{"formula": "GaFeMn2", "sg": "P4/mmm, #123", "xc": "RPA@PBEsol", "remark": "doubtful: it includes the strain energy of another functional's geometry", "energy of formation [eV per atom]": -0.06}
{"formula": "cubic Si3N4", "case": "biaxially strained by -1.5% in the (111) plane", "xc": "GFN1-xTB (tight binding)", "volume [Å³ per atom]": 8.8, "expt.": "unstrained Si3N4 (P63/m): volume = 10.40 Å³/atom (295 K, diffraction)"}
{"formula": "AuSn", "sg": "Pm-3m", "xc": "PET-MAD-S 1.6 (machine-learned potential)", "bulk modulus [GPa]": 78}
{"formula": "NiW8", "sg": "I4/mmm", "xc": "EAM (force field)", "elastic constant C44 [GPa]": 148.9, "Poisson's ratio (Hill average)": 0.278, "longitudinal speed of sound in a polycrystal [km/s]": 5.013, "transverse speed of sound in a polycrystal [km/s]": 2.779, "elastic Debye temperature [K]": 369.4}